{"formula": "cubic ordered Ga0.75In0.25Sb", "sg": "No. 215", "xc": "PET-OMAD-S (machine-learned potential)", "estimated Vickers hardness (empirical correlation) [GPa]": 3.752, "polycrystalline longitudinal elastic wave velocity v_l [km s⁻¹]": 3.794, "transverse sound velocity v_t of the polycrystalline aggregate [km s⁻¹]": 2.104, "Debye characteristic temperature from elastic data [K]": 224.6}
{"formula": "Cs2RbYCl6", "sg": "Fm-3m", "xc": "PET-OMAD-S+D3(BJ) (machine-learned potential)", "mean atomic volume [Å³ per atom]": 34.6}
{"formula": "orthorhombic ordered W0.5Mo0.5", "sg": "No. 25", "case": "under uniaxial strain of +1.2% in the [010] direction", "xc": "EAM (force field)", "mean atomic volume [Å³ per atom]": 15.9}
{"formula": "SnO2", "case": "sheet, uniaxially strained in-plane by +2%, normal to a shortest lattice vector", "xc": "DFT (PBEsol)", "electron affinity χ [eV]": 5.62}
{"formula": "trigonal Rb3BiSbCl9", "sg": "No. 156", "xc": "RPBE", "calculated E_g^dir [eV]": 2.885}
{"formula": "PbZnHgTe3", "sg": "Imm2", "xc": "revPBE+D3(BJ)", "calculated E_g [eV]": 0.57}
{"formula": "zinc-blende InSb", "sg": "F-43m", "xc": "RPBE", "remark": "without LO-TO splitting", "top zone-centre optical mode [cm-1]": 158, "measured": "highest zone-centre phonon 179.5 cm⁻¹ (300 K, THz-TDS and far-FTIR reflectivity)"}
{"formula": "AlBN2", "sg": "P3m1", "case": "-2% uniaxial strain along [11-20]", "xc": "HSEsol", "calculated E_g^dir [eV]": 6.384}
{"formula": "LaTiTaO6", "sg": "Pna21", "case": "-1.5% biaxial strain in the (001) plane", "xc": "PET-OMAD-S+D3(BJ) (machine-learned potential)", "mean atomic volume [Å³ per atom]": 12.2}
{"formula": "orthorhombic ordered Ta1.5Nb0.5O5", "sg": "No. 38", "case": "under uniaxial strain of +1.5% in the [100] direction", "xc": "DFT (PBEsol)", "longest Nb–X distance (X = first-shell neighbor) [Å]": 2.002, "average Poisson strain [%]": -0.148}
{"formula": "rhombohedral Mn2NF", "sg": "No. 166", "xc": "DFT (PBEsol)", "remark": "not the ground state", "electronic density of states near the Fermi level (within about 0.2 eV) [states/eV per atom]": 0.750, "⟨v_F⟩ [10⁵ m/s]": 2.109, "spin polarisation near the Fermi level [%]": -2.56, "highest spin moment of any atom [μ_B]": 1.924}
{"formula": "tetragonal MnCoNi6", "sg": "No. 123", "case": "under uniaxial strain of -0.5% in the [001] direction", "xc": "DFT (PBE)", "total magnetic moment per atom [μB per atom]": 1.13}